Computed values

Compound & Symmetry & System & Method & Remark & Result & measured \\
\hline
Sn2Si3C3 & Pm & biaxial ε∥ = -0.5%, (100) plane & optB88-vdW & - & calculated E_gap 0.0 eV & - \\
barium nickel oxide Ba3NiO4 & I4/mmm & fixed Ba3PtO4 cell & GGA-PBEsol & without LO-TO splitting & ω_max(Γ) 522 cm^-1 & - \\
Mn-Au compound MnAu & P4/mmm & - & r²SCAN & - & volume per atom 16 Å³ per atom & - \\
TiIr2Al & I4/mmm & - & GGA-PBEsol & - & resistivity ρ at 300 K 22 uOhm cm & - \\
ZrSe2 (zirconium diselenide) & R-3m & - & rVV10 & - & calculated Eg (direct) 1.040 eV & ZrSe2 (P-3m1): smallest direct gap = 1.61 eV \\
V-Pd-Cu compound V2PdCu & P4/mmm & - & r²SCAN & - & volumetric mass density 8.575 g/cm^3; average nearest-neighbor distance 2.618 Å; lattice constant a 2.622 Å; c lattice constant 7.660 Å; mean distance between the palladium site and the 12 closest atoms 2.684 Å & - \\
Na2YAuI5Br & P1 & - & r²SCAN & - & heat of formation -1.4 eV/atom & - \\
calcium manganese chromium selenide CaMnCr4Se8 & F-43m & - & HSE & - & calculated E_gap 1.3 eV & - \\
Sr2SeH2 & I4/mmm & fixed Sr2TeH2 cell & LDA (VWN) & - & calculated Eg (direct) 2.165 eV & - \\
NaSr2AcTe3Se & Pm & - & GGA-PBEsol & - & harmonic mean of the directional hole effective masses 0.483 m0; Hill-averaged shear modulus GH 20.89 GPa; isotropic Young's modulus in the Voigt–Reuss–Hill (VRH) scheme 52.63 GPa; maximum zone-centre vibrational frequency of the computational cell 157.6 cm^-1; enthalpy of mixing ΔH_mix from the P2/m end members NaSr2AcTe4 and NaSr2AcSe4 4.087 meV per atom; Poisson's ratio (Voigt–Reuss–Hill average) 0.260 & - \\
ordered Zn0.5Cd0.5S0.5Se0.5 & Cm & under 1 GPa pressure & LDA & - & calculated Eg (direct) 0.856 eV & Zn0.5Cd0.5S0.5Se0.5 (wurtzite, P63mc): band gap = 2.43 eV (film, 300 K, optical transmission) \\
tin titanium telluride SnTi2Te6 & C2/m & - & GGA-PBEsol & - & calculated E_gap 0.0 eV & - \\